Calculations on PtTe (space group R3̄m) with r²SCAN yield a V/N of 25 Å^3/atom. In experiments on it, the volume is 22.65 Å³/atom (diffraction). With r²SCAN, we obtain for ZrP2O6 (space group R-3) a V/N of 15 Å^3/atom. With r2SCAN+rVV10, we obtain for Zn₂Ag₃SbO₆ (space group C2/m) a V/N of 13 Å^3/atom. With r2SCAN+rVV10, we obtain for Sb2Si3O9 (space group P63/m) a V/N of 13 Å^3/atom.